ScTaAs2I2 (Pm, no. 6), under 1 GPa by LDA => volume 25 A^3/atom
A15 Nb3Pb by LAK => volume 20 A^3/atom; vs measured: volume 18.30 Å³/atom (diffraction)
ZnSiN2 (R3m) by PBE+D3 => volume 11 A^3/atom
Sc5Al2P7 (C2/m, no. 12), +2% biaxial strain parallel to (010) by PET-OMAD-S (machine-learned potential) => volume 18 A^3/atom
SnGe3O8 (Pmmm) by PET-MAD-S 1.6 (machine-learned potential) => volume 10 A^3/atom
tetragonal LaC2 (I4/mmm, no. 139) by r²SCAN => volume 17 A^3/atom; vs measured: volume 16.95 Å³/atom (diffraction)
cobalt pentlandite (Co9S8), -1% biaxial strain parallel to (001) by PET-OMAD-S (machine-learned potential) => volume 13 A^3/atom; vs measured: unstrained Co9S8 (Fm-3m): volume 14.39 Å³/atom (diffraction)
Sn2CO6 (C222), at 12 GPa by PET-OMat-S (machine-learned potential) => volume 13 A^3/atom
NbRu (Cmmm, no. 65) by GGA-PBE => volume 16 A^3/atom; vs measured: NbRu (P4/mmm): volume 15.21 Å³/atom (diffraction)
Co4HfZrSi4 (C2/m, no. 12), -0.8% biaxial strain parallel to (001) by GGA-PBEsol => volume 13 A^3/atom
LiAg2H6 (P321, no. 150) by GGA-PBEsol => volume 9 A^3/atom
KTi2TaO6 (P4mm, no. 99), under 10 GPa by PET-OMat-S (machine-learned potential) (remark: not the ground state) => volume 12 A^3/atom
Ti2TaNbCo8 (R3m), at 5 GPa by PET-OMat-S (machine-learned potential) => volume 12 A^3/atom
Ba3TaTi2O9 (P4/mmm), at 3 GPa by r²SCAN => volume 13 A^3/atom
SnGe (C2/m), +1.5% biaxial strain in the (001) plane by GFN1-xTB (tight binding) => volume 20 A^3/atom
Mn2CoO3 (P-3m1, no. 164) by rigid-ion Morse (force field) (remark: doubtful: it relaxed to a cell whose proportions differ from the given one's by over 8%) => volume 10 A^3/atom
Ti7NiSi8 (Pm, no. 6), -2.25% biaxial strain parallel to (001) by PET-OMat-S (machine-learned potential) => volume 14 A^3/atom
Au3Sn (Pm-3m, no. 221) by r²SCAN => volume 19 A^3/atom
Sn2SeTe (P4/mmm, no. 123) by r²SCAN => volume 30 A^3/atom
Ruddlesden-Popper Sr2ZrO4 (I4/mmm), -1.6% uniaxial strain along [001] by LDA => volume 15 A^3/atom
TiSi3O8 (P-4m2, no. 115), ordered variant in P-4m2 by MACE-MPA-0 (machine-learned potential) => volume 19 A^3/atom
Ga3AlN4 (P-43m) by GFN1-xTB (tight binding) => volume 13 A^3/atom
BaMnAsCl (Cm, no. 8), +1.2% biaxial strain parallel to (001) by rev-vdW-DF2 => volume 29 A^3/atom
MgCdZn8O10 (P3m1, no. 156), +2% uniaxial deformation along [1-100] by MACE-MPA-0 (machine-learned potential) => volume 13 A^3/atom